Calculations on Fe2PtCu [P4/mmm] with DFT-r2SCAN yield a largest atomic magnetic moment of 3.10 μB, a magnetization of 1.47 T, an unsigned degree of spin polarisation at EF of 62 % and an energy gain of the FM state over the most stable alternative spin configuration of 58 meV per magnetic atom. Calculations on Se3S [P3121] (temperature: 600, bands: hse06, carriers: holes, doping: 19) with phonons at Γ and the response to a field (r2SCAN+rVV10) yield a static dielectric constant εs (AMSET input) of 9.5 and a polar phonon effective energy ħω_eff of 17 meV. Calculations on CoNiSi4 [I4_1/amd, no. 141] with DFT-r2SCAN yield a B0 of 190 GPa. With DFT-r2SCAN, we obtain for lithium ozonide [Imm2, no. 44] an average volume per atom of 9.8 Å³/atom. Experimentally, it has a volume of 9.78 Å³/atom (diffraction). Calculations on LiGa6Si [R-3m, no. 166] with DFT-r2SCAN yield an average volume per atom of 20.0 Å³/atom. With DFT-PBEsol, we obtain for Sr2LaO3 [I4/mmm, no. 139] a shear modulus μ of 62 GPa and a Young modulus of 156 GPa. With DFT-r2SCAN, we obtain for Cu2SCl [I-42d, no. 122] a total magnetic moment per atom of 0.00 Bohr magnetons per atom. With r2SCAN+U, we obtain for Ni2Cr2Ge2O9 [P-3c1, no. 165] (temperature: 300) (remark: without scattering by spins) a phonon thermal conductivity κph in the direction where it is highest, from the Boltzmann equation with r2SCAN+U at 300 K of 23.79 W/m-K, an average κL at 300 K without isotope scattering (r2SCAN+U, phonon BTE) of 22.79 W/m-K, an a-axis lattice thermal conductivity κ_lat at 300 K (r2SCAN+U, phonon BTE) of 21.53 W/m-K, a lattice thermal conductivity along the b axis at 300 K (BTE, r2SCAN+U) of 21.53 W/m-K and a phonon thermal conductivity in the c direction at 300 K from the BTE with r2SCAN+U force constants of 23.79 W/m-K. Calculations on HfTi3N [Pmn2_1, no. 31] with r2SCAN, from the Fermi surface yield an average plasma frequency of 1.91 eV. With DFT-r2SCAN, we obtain for SrLaZnTl [Cmcm, no. 63] a shear modulus μ of 17 GPa and a Young modulus of 43 GPa. Calculations on Nb12PtGe3 [Fm-3, no. 202] with DFT-r2SCAN yield a ρ_calc of 9.28 g cm⁻³, a cohesive energy of 6.27 eV/atom and a Fermi-level density of states of 1.072 per eV per atom. Calculations on La2SnSe [P4/mmm, no. 123] with linear response in r2SCAN yield an electron-phonon coupling constant λ (r2SCAN) of 0.10.